Formula & Symmetry & System & Method & Result & experiment \\
\hline
ZnCu$_{2}$GeTe$_{4}$ & I$\bar{4}$2m & - & r²SCAN & frequency of the lowest Γ-point optical mode (negative values denote imaginary frequencies) 55.31 cm^-1; average lattice thermal conductivity at room temperature 10.14 W/(m K); in-plane (⊥ c) lattice thermal conductivity at room temperature 10.67 W/(m K); c-axis component of the lattice thermal conductivity tensor at room temperature 9.067 W/(m K); lattice thermal conductivity (κ$_{xx}$ + κ$_{yy}$ + κ$_{zz}$)/3 at room temperature with one isotope per element 10.41 W/(m K) & thermal conductivity 3.8 W/(m K) (295 K, less the electrons' part, room-temperature lattice conductivity) \\
Cd3ZnSeTe3 & R3m & - & Stillinger-Weber (force field) & frequency of the lowest Γ-point optical mode (negative values denote imaginary frequencies) 39.62 cm^-1 & - \\
Ag2ScBO4 & I-4 & +3.6% shear strain between [100] and [001] & GGA-PBEsol & frequency of the lowest Γ-point optical mode (negative values denote imaginary frequencies) 58.43 cm^-1; one-third of the trace of the high-frequency dielectric tensor 5.253; directionally averaged long-wavelength refractive index 2.292 & - \\
NiPdScMg & F$\bar{4}$3m & - & PET-OMat-S (machine-learned potential) & frequency of the lowest Γ-point optical mode (negative values denote imaginary frequencies) 108.0 cm^-1 & - \\